Computed values

Cr5Te6Se2 (space group C2/m) by r²SCAN → site moments (Se) -0.15 μB
V₂PtGa (space group P4/mmm) by r²SCAN → electrons per atom (filled shells, Ga 4p) 2.6, band centre from the Fermi level (filled shells, Ga 4p) -3.59 eV
CaMnO₂ (space group Pmmn) by r2SCAN+U → mean Bader basin volume (Ca) 11.0 Å³, mean Bader basin volume (Mn) 10.3 Å³, mean Bader basin volume (O) 13.9 Å³
CsCoRe₂O₈ (space group C2/m) by r2SCAN+U → energy above hull 62 meV/atom, density 5.01 g/cm³, formation energy with spin-orbit coupling -1.834 eV/atom
NaSnICl₂ (space group P2₁/m) by r2SCAN+rVV10 shifted to the HSE06 gap → onset of direct absorption at 1 per μm 3.58 eV, calculated onset above band gap 0.08 eV, onset of direct absorption at 10 per μm 3.85 eV, direct absorption at 589 nm 0.00 per μm, efficiency of an ideal solar cell 0.5 μm thick by direct absorption 0.9 %
BaNbO₂N (space group P4/mmm) by r²SCAN → mean Bader charge (Ba) 1.54 e, mean Bader charge (Nb) 2.66 e, mean Bader charge (O) -1.32 e, mean Bader charge (N) -1.57 e
K2Cr2GeSe6 (space group C2/m) by r2SCAN+rVV10 → hole mass (along b) 0.41 m_e, hole mass (along a) 0.93 m_e
NaMoP₂O₇ (space group P2₁/c) by r2SCAN+U shifted to the HSE06 gap → onset of direct absorption at 1 per μm 4.32 eV, calculated onset above band gap 0.25 eV, onset of direct absorption at 10 per μm 6.11 eV, direct absorption at 589 nm 0.00 per μm, efficiency of an ideal solar cell 0.5 μm thick by direct absorption 0.0 %
Ca₂LaCu₄Si₄ (space group Immm) by r²SCAN → energy of formation -0.50 eV per atom
Ca₃La₅Se₈ (space group R3̄m) by r2SCAN+rVV10 → calculated band gap 0.00 eV
RuRh2IrGa4 (space group R-3m), 193Ir Mössbauer spectrum by r²SCAN → isomer shift against Ir metal (Ir) -1.04 mm/s
orthorhombic IrF₆, 193Ir Mössbauer parameters by r2SCAN+rVV10 → isomer shift against Ir metal (Ir) 0.76 mm/s
Bi₆O₇Cl₃F (space group Pnma) by r²SCAN → volume 17.8 Å³ per atom [expt.: volume = 17.76 Å³/atom (diffraction)]
KCa2AtO6 (space group R3) by r2SCAN with spin–orbit coupling → valence spin splitting 0.00 meV, conduction spin splitting 0.00 meV
Sr5Zr3F22 (space group P21212) by r2SCAN shifted to the HSE06 gap → refractive index at 589 nm (along a) 1.56, refractive index at 589 nm (along b) 1.54, refractive index at 589 nm (along c) 1.53
FeTeS (space group Pmn2₁) by r²SCAN → electrons per atom (filled shells, Fe 3d) 7.0, band centre from the valence band top (filled shells, Fe 3d) -1.46 eV, electrons per atom (filled shells, Te 5s) 1.8, band centre from the valence band top (filled shells, Te 5s) -12.12 eV, electrons per atom (filled shells, Te 5p) 3.9, band centre from the valence band top (filled shells, Te 5p) -4.19 eV
tetragonal Fe₃B (space group I4̄) by r²SCAN → elastic constant (C11) 276 GPa, elastic constant (C12) 178 GPa, elastic constant (C13) 113 GPa, elastic constant (C33) 352 GPa, elastic constant (C44) 102 GPa, elastic constant (C66) 136 GPa
Mg₁₄CoMnO₁₆ (space group P4/mmm) by r2SCAN+U shifted to the HSE06 gap → onset of direct absorption at 1 per μm 5.15 eV, calculated onset above band gap 1.55 eV, onset of direct absorption at 10 per μm 6.37 eV, direct absorption at 589 nm 0.00 per μm, efficiency of an ideal solar cell 0.5 μm thick by direct absorption 0.1 %
Zr₃Co₂AuAl₃ (space group P6̄2m) by r²SCAN → states at the Fermi level 0.21 per eV per atom
La₆Ge₂Bi (space group Immm) by r²SCAN → magnetisation 0.12 T, spin polarisation at Fermi level 33 %
ScNbCo2Bi2 (space group Pmn21) by r²SCAN → mean Bader charge (Sc) 1.48 e, mean Bader charge (Nb) 1.10 e, mean Bader charge (Co) -0.81 e, mean Bader charge (Bi) -0.48 e
Ba₂PtAu (space group P2₁/m) by r²SCAN → plasma frequency 3.71 eV, rms Fermi velocity 5.54 ×10⁵ m/s, resistivity times mean free path 21.1 ×10⁻¹⁶ Ω m², lowest plasma frequency 3.29 eV, highest plasma frequency 3.98 eV, resistivity times mean free path along best axis 19.1 ×10⁻¹⁶ Ω m²
CsCoScCl₆ (space group C2) by r2SCAN+U+rVV10 → energy of formation -1.95 eV per atom
TlHgPuBr₆ (space group P3̄1c) by r2SCAN+U → other spins edge below the valence band top 0.36 eV, other spins edge above the conduction band bottom 0.12 eV